Compound & Space group & Theory & Result & experiment \\
\hline
CuInSeS & I2$_{1}$2$_{1}$2$_{1}$ & hybrid DFT (HSE06) & calculated direct band gap 1.01 eV & CuInSeS (alloy, I-42d): band gap = 1.2 eV \\
CuFeAu2O4 & P2/m & r2SCAN+U & K$_{0}$ 164 GPa & - \\
cubic CaAuBi & - & DFT-PBEsol & magnetization M 0.00 μB per atom & - \\
Ti$_{4}$MoTe$_{4}$ & I4/m & r2SCAN+rVV10 & largest atomic magnetic moment 0.77 Bohr magnetons; μ$_{0M}$ 0.00 T; spin polarization ratio at the Fermi energy (absolute value) 0.00 %; energy change from FM to the most stable non-FM ordering -31 meV per magnetic atom & - \\
MgCd$_{2}$Te$_{3}$(100) slab & Imm2 & r2SCAN+rVV10 & ionisation energy 5.82 eV & - \\
Ba$_{3}$HfTa$_{4}$O$_{15}$(110) slab & Pc & DFT (r2SCAN) & surface energy 1.18 J/m2 & - \\
La4Ga2Sn5 & C2/m & DFT (r2SCAN) & ΔE$_{f}$ -0.62 eV atom⁻¹ & - \\
SrCu$_{2}$O$_{2}$ & I4$_{1}$/amd & hybrid DFT (HSE06) & calculated direct band gap 3.23 eV; density ρ 5.54 g/cm3; decomposition energy ΔE$_{d}$ (compound minus competing phases) -8 meV/atom & band gap = 3.3 eV (298 K), density = 5.51 g/cm³ (single crystal, direct density measurement) \\
gamma-germanium(IV) nitride & - & DFT (r2SCAN) & maximum directional lattice thermal conductivity at 300 K from the Boltzmann transport equation with r2SCAN 51.81 W/(m K) & - \\
Ca4Ga3Si & Pmm2 & DFT (r2SCAN) & magnetization M 0.00 μB per atom & - \\
BaSr4O5 & C2/m & hybrid DFT (HSE06) & calculated band gap 4.39 eV & - \\
ordered SrSe$_{0.5}$S$_{0.5}$ & R$\bar{3}$m & DFT (r2SCAN) & volume 29.2 A^3/atom & - \\